compound; space group; case; functional; remark; result; measured
willemite-II Si₃N₄; -; -; PBEsol; -; "mean clamped-ion dielectric constant 4.762; mean long-wavelength refractive index 2.182; birefringence (ne − no) 0.000"; "Si3N4 (P63/m): electronic permittivity = 4; Si3N4 (amorphous): refractive index = 2.05 (infrared)"
orthorhombic MnOF; #62; -1.5% biaxial strain in the (100) plane, other dimensions held; rev-vdW-DF2; -; magnetic moment per atom 1.33 μB/atom; -
orthorhombic Y₂Ga₃N₅; #71; -; r2SCAN; -; volume 11.8 Å3/atom; -
monoclinic AgCrO₂; #12; -; PBEsol; -; "a-axis length 4.983 Å; unit-cell edge length b 2.965 Å; c 6.431 Å; density ρ 6.914 g/cm^3; mean nearest-neighbour (NN) spacing 2.003 Å; β (conventional cell) 104.1 deg"; AgCrO2 (R-3m): density = 6850 kg/m³
La₂MnIrO₆ double perovskite; -; -; PBE+U; -; maximum local spin moment 4.470 Bohr magnetons; -
orthorhombic Co₅NiSi₃; #38; -; LDA; -; "average DOS within approximately ±0.2 eV of the Fermi level 1.111 states/eV per atom; spin polarisation near the Fermi level -36.12 %; maximum local spin moment 0.748 Bohr magnetons"; -
rhombohedral ZnPtF₆; #148; -; vdW-DF-cx; -; calculated Eg 2.12 eV; -
LaScAl2O6; P-3m1; -; PBEsol; -; lowest Γ-point phonon frequency excluding acoustic modes (imaginary reported as negative) 106.7 1/cm; -
α-Ta₂C; #164; -1% biaxial strain in the (0001) plane; PBE; -; "average DOS within approximately ±0.2 eV of the Fermi level 0.230 states/eV per atom; mean magnitude of the group velocity on the Fermi surface 4.412 10⁵ m/s; E(ε) − E(0) 5.116 meV atom⁻¹; average of the two in-plane principal stresses (tension taken as positive) -5.751 GPa"; -
A15 Mo₃Al; #223; -; SCAN; -; average DOS within approximately ±0.2 eV of the Fermi level 0.423 states/eV per atom; -
FeZn3C4; Immm; at 8 GPa; PBEsol; -; average DOS within approximately ±0.2 eV of the Fermi level 0.284 states/eV per atom; -
Ga3B2As4Sb; R3m; +2% biaxial strain in the (0001) plane; PET-OMAD-S (machine-learned potential); -; "E(ε) − E(0) 6.650 meV atom⁻¹; average of the two in-plane principal stresses (tension taken as positive) 2.677 GPa"; -
hexagonal SbIn₂P₃; #187; -; PBE+D3; doubtful; average DOS within approximately ±0.2 eV of the Fermi level 0.380 states/eV per atom; -
monoclinic BaPO₃; #14; -; PET-OMAD-S (machine-learned potential); -; volume 17.6 Å3/atom; -
tetragonal Ba₃HfNb₂O₉; #123; -; r2SCAN; -; average DOS within approximately ±0.4 eV of the Fermi level 0.176 states/eV per atom; -
InCu3O2; Pmma; at 16 GPa; r2SCAN; -; "density ρ 7.803 g/cm^3; mean nearest-neighbour (NN) spacing 1.929 Å; min. In–1NN distance 2.243 Å; longest In bond length in the first coordination shell 2.243 Å; volume strain εV -22.79 %"; -